Simulation summary

Experimentally, unstrained GaSe (phase not stated) has a smallest direct gap of 2.13 eV (single crystal, 10 K, direct, at zone centre, n=1 exciton energy plus binding energy, excitonic reflection spectrum).
Task: estimate the HSEsol result for γ′-gallium selenide (-3% isotropic strain within the (0001) plane).
Answer: calculated min. direct gap 2.436 eV

Q: What does vdW-DF3-opt2 give for BaAgIBr2 (C2/m, #12) (remark: doubtful: it includes the strain energy of another functional's geometry)?
A: The formation enthalpy is -1.59 eV per atom.

As measured, MgSnO3 (phase not stated) has an optical gap of 3.38 eV (film, direct allowed, spray-deposited from 1:1 Mg:Sn solution, annealed at 500 C, Tauc plot).
Task: estimate the r²SCAN result for magnesium metastannate (MgSnO3) (P21/m, #11) (-1.6% uniaxial strain parallel to [010]).
Answer: calculated band gap 3.16 eV

Task: estimate the HSE06 result for NaLiAgSb (F-43m).
Answer: calculated band gap 0.70 eV

Q: What does PET-MAD-S 1.6 (machine-learned potential) give for BaTa2As2O11 (R-3m, #166) (+1.2% isotropic strain within the (11-20) plane)?
A: The volume per atom is 15.8 Å3/atom.

Task: estimate the r2SCAN+D3(BJ) result for K2PCl5 (I4mm, #107).
Answer: volume per atom 27.1 Å3/atom

Task: estimate the PBEsol result for NaNbSe3 (R-3, #148) (remark: doubtful).
Answer: εs 21.3

When BeSiN2 (Pna21) is measured, the volume is 8.36 Å³/atom (diffraction).
Task: estimate the SOGGA result for chalcopyrite beryllium silicon nitride.
Answer: volume per atom 8.3 Å3/atom

Task: estimate the LDA result for Ca3Cd (Pm-3m, #221).
Answer: density of states N(E) averaged over approximately EF ± 0.2 eV 1.257 states/eV per atom

Q: What does HSE06 give for HgPb2Cl4 (C2/m)?
A: The calculated band gap is 3.05 eV.

When SnO2 (P42/mnm) is measured, the band gap is 3.7 eV (n-type).
Q: What does HSE06 give for rutile SnO2 (P42/mnm) (+3.6% biaxial strain in the (110) plane)?
A: The calculated min. direct gap is 2.028 eV.

Q: What does PET-OMAD-S (machine-learned potential) give for B2Al4Sb5As (P3m1, #156)?
A: The arithmetic mean of the Voigt and Reuss shear moduli is 33.25 GPa, the modulus of elasticity (Hill average) is 84.81 GPa, the second-order elastic constant C11 is 104.9 GPa, the second-order elastic constant C12 is 37.72 GPa, the second-order elastic constant C13 is 35.43 GPa and the second-order elastic constant C33 is 143.2 GPa.